Simulation summary

BiSbSeTe2 in Cm, monoclinic was studied in PET-OMat-S+D3(BJ) (machine-learned potential), where its volume per atom equals 30.6 Å3/atom. HfZrO4 in P-4m2 was studied in GGA-PBEsol, where its volume per atom equals 11.0 Å3/atom. RuCoAl2 in P4/mmm, tetragonal was studied in SevenNet-0 (machine-learned potential), where its volume per atom equals 12.7 Å3/atom. YCo4B in P6/mmm, hexagonal (spin-restricted) was studied in GGA-PBE, where its volume per atom equals 12.1 Å3/atom. In experiments on YCo4B (P6/mmm), the volume is 12.54 Å³/atom (diffraction). Pb2ZrSnO6 in I4mm was studied in PET-OMAD-S (machine-learned potential), where its volume per atom equals 14.0 Å3/atom. Within PBE+U, CsGd2Ag3Se5 in Cmcm, orthorhombic is found to have a volume per atom of 27.4 Å3/atom. Experiment gives it a volume of 26.35 Å³/atom (diffraction). Rb2VW3O12 in Cm, monoclinic was studied in PBE+U, where its volume per atom equals 15.5 Å3/atom. Within rigid-ion Morse (force field), MgZn3O4 in P-4m2, tetragonal (+3% strain applied along the [110] axis) is found to have a volume per atom of 11.8 Å3/atom. Within GGA-PBEsol, GeC7 in P-43m, cubic is found to have a volume per atom of 7.1 Å3/atom. Within GGA-PBE, MnCo3 in Pm-3m (remark: doubtful) is found to have a volume per atom of 10.3 Å3/atom. Within PET-OMAD-S (machine-learned potential), SiGe7 in P3m1 is found to have a volume per atom of 22.4 Å3/atom. Within MACE-MPA-0 (machine-learned potential), Ti2WSi2Ge4 in C2, monoclinic (+2.4% strain applied along the [010] axis) is found to have a volume per atom of 15.3 Å3/atom.